Crystal & Space group & Case & Method & Remark & Result & measured \\
\hline
Ti4PdCu & Cmmm & - & AM05 & doubtful: it includes the strain energy of another functional's geometry & energy per atom referenced to the P4/mmm structure 3.23 meV per atom & - \\
FePtNi$_{2}$ & P4/mmm & - & rSCAN & doubtful & ⟨v$_{F}$⟩ 3.849 10⁵ m/s & - \\
AlGaNb$_{2}$O$_{8}$ & Cm & - & DFT-PBEsol & - & cell volume per atom 12 A^3/atom & - \\
Tl2CdGeO4 & I-4 & - & DFT (LDA) & - & calculated electronic band gap 1.9 eV & - \\
Sc$_{6}$SeTe$_{8}$ & P3m1 & biaxial ε$_{∥}$ = +1%, (0001) plane & hybrid DFT (HSE06) & - & calculated electronic band gap 1.2 eV & - \\
TiWMoCo & Imm2 & - & SCAN+rVV10 & - & N(E) within ~0.2 eV of E$_{F}$ 0.742 states/eV per atom; ⟨v$_{F}$⟩ 4.164 10⁵ m/s; DOS spin polarization near E$_{F}$ 21.07 %; highest spin moment of any atom 1.520 μB & - \\
NbMn$_{4}$Co & F$\bar{4}$3m & - & DFT-PBEsol & - & cell volume per atom 12 A^3/atom & - \\
NaLa$_{2}$TaO$_{6}$ & P2$_{1}$/c & biaxial ε$_{∥}$ = -1%, (001) plane & hybrid DFT (HSE06) & - & cell parameter a 5.625 Å; lattice constant b 5.912 Å; c-axis lattice parameter 9.973 Å; volumetric mass density 6.957 g/cm³; average nearest-neighbour interatomic distance 2.088 Å; minimum distance from O to its nearest neighbors 1.972 Å & - \\
K2In3 & I4/mmm & - & r2SCAN+D3(BJ)-ATM & - & ΔH$_{f}$ -0.3 eV per atom & - \\
YCuSi & P4/nmm & at a pressure of 3 GPa & DFT-PBEsol & - & cell volume per atom 17 A^3/atom & YCuSi (P63/mmc) at ambient pressure: volume 18.49 Å³/atom (diffraction) \\
Cs4Au2PSb & Amm2 & - & PET-OMat-S+D3(BJ) (machine-learned potential) & - & bulk modulus B 15 GPa & - \\
Mo$_{3}$SSe$_{5}$ & Cm & - & MACE-MPA-0+D3(BJ) (machine-learned potential) & without LO-TO splitting & highest-frequency Γ mode without LO–TO splitting 393 cm-1 & - \\
RhNi$_{4}$ & I4/mmm & - & PBEsol+SOC & - & N(E) within ~0.2 eV of E$_{F}$ 1.635 states/eV per atom; highest spin moment of any atom 0.669 μB; maximum absolute site-resolved orbital moment m$_{orb}$ 0.056 μB & - \\
Ti$_{2}$Ag & I4/mmm & - & hybrid DFT (HSE06) & - & calculated electronic band gap 0.0 eV & - \\
CrNi$_{3}$ & Pmmm & biaxial ε$_{∥}$ = +0.5%, (001) plane & optB86b-vdW & - & ⟨v$_{F}$⟩ 2.417 10⁵ m/s; highest spin moment of any atom 0.039 μB & - \\
Zr$_{5}$Ta & P$\bar{6}$2m & - & SevenNet-0 (machine-learned potential) & - & lowest optical phonon frequency at Γ (imaginary shown as negative) 57.76 cm-1 & - \\